LiCrGeO4 (P4122); r²SCAN+U; density 4.69 g/cm³; energy above competing phases -40 meV/atom; vs measured: LiCrGeO4 (spinel, Fd-3m): density 4.72 g/cm³ (X-ray density)
Na5LaP8O24 (P422); r²SCAN; theoretical least direct gap 5.37 eV
YMgCu4 (F-43m); r²SCAN; volume 15.3 Å³ per atom
LaBi2O4Cl (P4/mmm); HSE06; theoretical band gap 2.17 eV; vs measured: LaBi2O4Cl (P21/c): band gap 2.79 eV (powder, optical absorption edge)